Simulation summary

monoclinic GaTe in C2/m; hybrid DFT (HSE06); calculated smallest valence-to-conduction band separation at the same k-point 2.00 eV; calculated energy gap including spin-orbit interaction 1.90 eV; volumetric mass density 4.89 g/cm3; decomposition energy ΔEd (compound minus competing phases) -99 meV per atom [lab value: band gap = 1.65 eV (room-temperature photoluminescence peak), band gap = 1.66 eV (layered, 300 K), density = 5.44 g/cm³ (monoclinic)]
triclinic TlCaPb₂SnV₃O₁₂ in P1̄; hybrid DFT (HSE06); calculated smallest valence-to-conduction band separation at the same k-point 3.92 eV; volumetric mass density 5.18 g/cm3; decomposition energy ΔEd (compound minus competing phases) 38 meV per atom
orthorhombic RaAg₂GeS₄ in I222; hybrid DFT (HSE06); calculated smallest valence-to-conduction band separation at the same k-point 2.00 eV
rhombohedral Cs₂SnGeBr₆ in R3; r2SCAN+rVV10; calculated smallest valence-to-conduction band separation at the same k-point 0.78 eV [lab value: Cs2SnGeBr6 (alloy, Pm-3m): band gap = 1.9 eV (diffuse reflectance)]
monoclinic K₁₇CuC₁₈O₁₈N₁₈ in C2; hybrid DFT (HSE06); calculated smallest valence-to-conduction band separation at the same k-point 5.19 eV
ZnAu2O4 in C2/m; HSEsol; calculated smallest valence-to-conduction band separation at the same k-point 2.72 eV; calculated energy gap including spin-orbit interaction 2.58 eV; volumetric mass density 10.35 g/cm3; decomposition energy ΔEd (compound minus competing phases) -29 meV per atom
tetragonal MgZnBe₂Se₄ in I4̄; hybrid DFT (HSE06); calculated smallest valence-to-conduction band separation at the same k-point 3.60 eV
AcAsSe in Pnma; hybrid DFT (HSE06); calculated smallest valence-to-conduction band separation at the same k-point 1.05 eV; calculated energy gap including spin-orbit interaction 1.02 eV